## Na2Si2O5 (disodium disilicate) (P4/mmm, No. 123), -0.5% biaxial strain in the (100) plane
MACE-MPA-0+D3(BJ) (machine-learned potential) results
mean atomic volume: 10 Å³/atom
experimental value: unstrained Na2Si2O5 (P21/c): volume 13.09 Å³/atom (diffraction)